Computed values

r2SCAN meta-GGA predicts that Al8As7Bi in F-43m has a r2SCAN high-frequency relative permittivity of 8.85.
r2SCAN meta-GGA gives barium zinc oxide (BaZnO2) in P3_121 a r2SCAN high-frequency relative permittivity of 3.88.
r2SCAN meta-GGA gives chalcopyrite zinc tin diarsenide a r2SCAN high-frequency relative permittivity of 13.66. Experimentally, it has an electronic permittivity of 13 (in the basal plane).
r2SCAN meta-GGA predicts that erbium hafnate (Er2Hf2O7) in Fd-3m has a r2SCAN high-frequency relative permittivity of 4.22.
r2SCAN meta-GGA predicts that Ag2GePbS4 in Ama2 has a r2SCAN high-frequency relative permittivity of 7.74.
r2SCAN meta-GGA gives calcium ferrite-type CaAl2O4 in Pnma a r2SCAN high-frequency relative permittivity of 3.34.
r2SCAN meta-GGA predicts that AgK2Se4V in Fddd has a r2SCAN high-frequency relative permittivity of 5.48.
r2SCAN meta-GGA predicts that CdCu2S2Se2Si in C2 has a r2SCAN high-frequency relative permittivity of 7.55.
r2SCAN meta-GGA gives Cl16K8Pb3Sr in C2/m a r2SCAN high-frequency relative permittivity of 2.77.
r2SCAN meta-GGA predicts that stannite copper cadmium tin sulphide has a r2SCAN high-frequency relative permittivity of 9.91.
r2SCAN meta-GGA gives GaAlSb2 in R3m a r2SCAN high-frequency relative permittivity of 12.69.
r2SCAN meta-GGA predicts that Ag2In2S5Zn in I-42d has a r2SCAN high-frequency relative permittivity of 6.40.
r2SCAN meta-GGA predicts that rhombohedral barium metatitanate has a r2SCAN high-frequency relative permittivity of 5.40. Experiment gives BaTiO3 (tetragonal perovskite, P4mm) an electronic permittivity of 5.3 (single crystal, ellipsometry).
r2SCAN meta-GGA gives Cd4BeTe5 in I-4 a r2SCAN high-frequency relative permittivity of 7.49.
r2SCAN meta-GGA gives AgGaO4Zn2 in I-42m a r2SCAN high-frequency relative permittivity of 4.93.
r2SCAN meta-GGA gives kesterite Ag2GeS4Zn in I-4 a r2SCAN high-frequency relative permittivity of 6.48.
r2SCAN meta-GGA predicts that InSbSe in Pm has a r2SCAN high-frequency relative permittivity of 8.32.
r2SCAN meta-GGA gives Pb2WO5 in C2/m a r2SCAN high-frequency relative permittivity of 4.20.
r2SCAN meta-GGA gives GeSe2Sn in Pmc2_1 a r2SCAN high-frequency relative permittivity of 14.21.
r2SCAN meta-GGA predicts that lutetium disilicate (Lu2Si2O7) in P4_32_12 has a r2SCAN high-frequency relative permittivity of 3.29.
r2SCAN meta-GGA gives GaLa2O6Sc in P2_1/c a r2SCAN high-frequency relative permittivity of 4.63.
r2SCAN meta-GGA predicts that Ba7MoNb4O20 in P3m1 has a r2SCAN high-frequency relative permittivity of 4.13.
r2SCAN meta-GGA gives CdMg2S2Se in Cmc2_1 a r2SCAN high-frequency relative permittivity of 4.46.
r2SCAN meta-GGA gives Rb2ZnGeTe4 in I-42m a r2SCAN high-frequency relative permittivity of 6.76.